Simulation summary

[r²SCAN] cubic TaV3C4 [Pm-3m] (remark: without LO-TO splitting): highest-frequency Γ mode without LO–TO splitting = 747 cm^-1
[MACE-MPA-0 (machine-learned potential)] orthorhombic TeSeMoO9 [Amm2] (remark: without LO-TO splitting): highest-frequency Γ mode without LO–TO splitting = 810 cm^-1
[GGA-PBE] monoclinic ordered In0.75Ga0.25N [Cm] (remark: without LO-TO splitting): highest-frequency Γ mode without LO–TO splitting = 581 cm^-1
[GGA-PBE] tetragonal ordered InP0.5As0.5 [P-4m2], +2% (110) biaxial strain, out-of-plane dimension fixed (remark: without LO-TO splitting): highest-frequency Γ mode without LO–TO splitting = 264 cm^-1
[MACE-MPA-0 (machine-learned potential)] rhombohedral ordered Hf0.5Zr0.5O2 [R-3m], pressure: 1.5 GPa (remark: without LO-TO splitting): highest-frequency Γ mode without LO–TO splitting = 579 cm^-1
[SevenNet-l3i5 (machine-learned potential)] rhombohedral ScBi2FeO6 [R3] (remark: without LO-TO splitting): highest-frequency Γ mode without LO–TO splitting = 613 cm^-1
[rigid-ion Morse (force field)] Mg4Zn3O7 [Imm2] (remark: without LO-TO splitting): highest-frequency Γ mode without LO–TO splitting = 694 cm^-1
[SevenNet-l3i5 (machine-learned potential)] tetragonal Pb2RuSnO6 [P4/mmm] (remark: without LO-TO splitting): highest-frequency Γ mode without LO–TO splitting = 711 cm^-1
[r²SCAN] NaCl-type indium(II) telluride, +1% (001) biaxial strain, out-of-plane dimension fixed (remark: without LO-TO splitting): highest-frequency Γ mode without LO–TO splitting = 84 cm^-1
[GGA-PBE] SrCuN [P63/mmc] (remark: without LO-TO splitting): highest-frequency Γ mode without LO–TO splitting = 263 cm^-1
[MEAM (force field)] Mn2Fe5Co [Amm2] (remark: without LO-TO splitting): highest-frequency Γ mode without LO–TO splitting = 291 cm^-1
[PET-OMat-S (machine-learned potential)] cubic AgCu2Bi [F-43m] (remark: without LO-TO splitting): highest-frequency Γ mode without LO–TO splitting = 112 cm^-1
[GGA-PBEsol] tetragonal Ba2AlTaO6 (barium aluminum tantalate) [P4/mmm] (remark: without LO-TO splitting): highest-frequency Γ mode without LO–TO splitting = 707 cm^-1
[GFN1-xTB (tight binding)] cooperite (platinum monosulfide), (001) in-plane biaxial strain of +2% (remark: doubtful: it relaxed to a cell whose proportions differ from the given one's by over 8%; without LO-TO splitting): highest-frequency Γ mode without LO–TO splitting = 377 cm^-1
[r²SCAN] L12 Ag3In (remark: without LO-TO splitting): highest-frequency Γ mode without LO–TO splitting = 148 cm^-1
[GGA-PBE] rutile (titania), (001) in-plane biaxial strain of -0.75% (remark: without LO-TO splitting): highest-frequency Γ mode without LO–TO splitting = 790 cm^-1; vs observed: unstrained TiO2 (P42/mnm): highest zone-centre phonon = 828 cm⁻¹ (300 K, polarised Raman)